Simulation summary

We ran PBE on Cd2AsH (space group P4/mmm) and found that its bulk modulus is 60 GPa.

When K2LiMnF6 (space group Fm-3m, no. 225) is calculated with LAK, the net magnetization is 0.40 μB per atom.

We ran PBEsol on Nb2Mo4IrPt (space group Pm, no. 6) (ε_[010] = +0.8%, uniaxial) and found that its electronic DOS in a window of about ±0.2 eV centered on the Fermi energy is 1.125 states/eV per atom.

We ran r²SCAN+rVV10 on 3R-MoS2 (remark: doubtful) and found that its CBM effective mass is 0.66 m_0. Experimentally, MoS2 (P63/mmc) has an electron mass of 0.85 m_e (approximate, electron-doped surface layer, density of order 1e13 cm-2, ARPES).

We ran PET-MAD-S 1.6+D3(BJ) (machine-learned potential) on ordered In0.5Ga0.5S0.5Se0.5 (space group P-6m2, no. 187) (remark: without LO-TO splitting) and found that its highest Γ-point phonon frequency is 327 1/cm.

We ran AM05 on rock-salt AgBr (biaxial ε_∥ = +0.5%, (111) plane) and found that its average volume per atom is 23.5 Å3/atom. Measurements on unstrained AgBr (Fm-3m) find a volume of 24.07 Å³/atom (diffraction).

When WRe2SnTe8 (space group Pm, no. 6) (external pressure of 8 GPa) is calculated with PBE+D3(BJ), the average volume per atom is 22.5 Å3/atom.

We ran PBE on Zn2As2O7 (space group C2/m) (on the lattice of Cd2As2O7) and found that its mean nearest-neighbour (NN) spacing is 1.835 Å and its average nearest-neighbor distance at the 6-coordinate Zn site is 2.291 Å.

We ran r²SCAN+rVV10 on AgCu3O2 (space group R-3m, no. 166) and found that its lowest optical-branch frequency at the BZ center (negative for an imaginary mode) is 81.16 1/cm.

When ScBi2AlO6 (space group R3, no. 146) is calculated with PBEsol, the cell length a is 5.542 Å, the c lattice constant is 13.80 Å, the mass per unit volume is 7.948 g/cm^3 and the mean nearest-neighbour (NN) spacing is 2.019 Å.

When ordered In0.5Ga0.5Te (space group P3m1, no. 156) is calculated with r²SCAN+D3(BJ), the heat of formation is -0.42 eV/atom.

When LiAg5Ge2 (space group Pm, no. 6) is calculated with PET-MAD-S 1.6 (machine-learned potential), the heat of formation is 0.02 eV/atom.

We ran PBE on TaVSe5 (space group I4mm, no. 107) (external pressure of 1 GPa) and found that its average volume per atom is 36.9 Å3/atom.

When LaYCr2O6 (space group R3, no. 146) (ε_[0001] = +2%, uniaxial) is calculated with MACE-MPA-0 (machine-learned potential), the strain-induced change in total energy is 2.316 meV atom⁻¹ and the uniaxial stress (+ tensile, − compressive) is 3.059 GPa.

We ran PBEsol on Cd2InAsO2 (space group I4/mmm, no. 139) and found that its electronic DOS in a window of about ±0.2 eV centered on the Fermi energy is 0.121 states/eV per atom.

We ran PBEsol on hexagonal HfB2 and found that its electronic DOS in a window of about ±0.2 eV centered on the Fermi energy is 0.101 states/eV per atom, its direction-averaged Drude plasma frequency is 4.740 eV, its Drude plasma frequency for light polarized in the basal plane is 4.814 eV, its Drude plasma energy ħω_p along the c axis is 4.590 eV, its direction-averaged ρλ is 21.58 10⁻¹⁶ Ω m² and its ρλ perpendicular to the c-axis is 20.96 10⁻¹⁶ Ω m².